RuTi (Pm-3m): calculated and measured properties

### Formation energy
| source | value | notes |
|---|---|---|
| LDA | -0.768 eV/atom | calculated |
| experiment | -154 kJ/mol, or -0.798 eV per atom | formation enthalpy, by calorimetry |
| experiment | -154 kJ/mol, or -0.7981 eV/atom | formation enthalpy, calorimetry |

### Volume
| source | value | notes |
|---|---|---|
| PBEsol | 14.17 Å³/atom | calculated |
| LDA | 13.79 Å³/atom | calculated |
| experiment | 14.42 Å³/atom | diffraction |
| experiment | 14.47 Å³/atom | diffraction |

### Lattice constant a
| source | value | notes |
|---|---|---|
| LDA | 3.022 Å | calculated |
| experiment | 3.06 Å | CsCl type |
| experiment | 3.067 Å | B2 |
| experiment | 3.07 Å | B2 |